First-principles data

Crystal; Symmetry; Method; Calculated band gap Eg [eV]; expt.
zirconium diselenide; P6_3/mmc; HSE06; 0.53; ZrSe2 (1T, P-3m1): band gap = 1.2 eV
ordered Cs1.5Rb0.5CdBr4; P-3m1; r2SCAN+rVV10; 4.03; -
Sr6(BP4O16)(PO4); I-4c2; HSE06; 6.59; -
Y2Zr24O51; Pmm2; HSE06; 3.96; -
Sr2InGaSe5; Cmc2_1; r2SCAN+rVV10; 1.55; -
K5Pb24; I-43m; r²SCAN; 0.00; -
BiCu2AlSe4; I-42m; HSE06; 0.79; -
NaOsH2Cl8; C2/m; HSE06; 2.02; -
C13H13N3O4; P2_1; r2SCAN+rVV10; 1.41; -
YAl3Cl12; P3_112; HSE06; 5.56; -
Sr12Au6In; Im-3; r²SCAN; 0.00; -
Mo2Ir2PtB5; Imm2; r²SCAN; 0.00; -
RbMnI3; P-1; r2SCAN+U+rVV10; 3.71; -
Na3ZrV2Se6; C2/m; HSE06; 1.24; -
KLu(C2O4)2·4H2O; I4_1/a; HSE06; 5.30; -
Ni3Cr2V(PO4)6; R3; r2SCAN+U; 0.00; -
CaLa3N4; Pm-3m; r²SCAN; 0.00; -
RbMgVCl6; C2; HSE06; 3.01; -
scandium(III) telluride; Fddd; GW (G0W0@HSE06); 1.06; -
C12H17MnN3; P-1; HSE06; 4.08; -
KBiCd2F8; Pmmm; HSE06; 5.56; -
CeIrSi3; I4mm; r²SCAN; 0.00; band gap = 0 eV (a metal, no gap)
matlockite-type barium fluorobromide; -; GW (G0W0@r2SCAN); 7.72; band gap = 8.3 eV (excitation spectrum threshold)
alpha-gallium germanium telluride; -; GW (G0W0@r2SCAN); 1.11; -
C11H12CoN2O4; P-1; HSE06; 4.48; -
Ra2CdMoO6; Fm-3m; HSE06; 3.69; -
TiPdPtIn; F-43m; r²SCAN; 0.00; -
SrVO3; P-1; r2SCAN+U; 1.69; -
Rb2Cr2TiTe6; C2/m; r2SCAN+rVV10; 0.00; -
BaAcAgS3; Cmcm; r2SCAN+rVV10; 2.31; -
LiAg2PaS4; P2/m; HSE06; 1.55; -
NiPu2O8; C2/m; HSE06; 2.24; -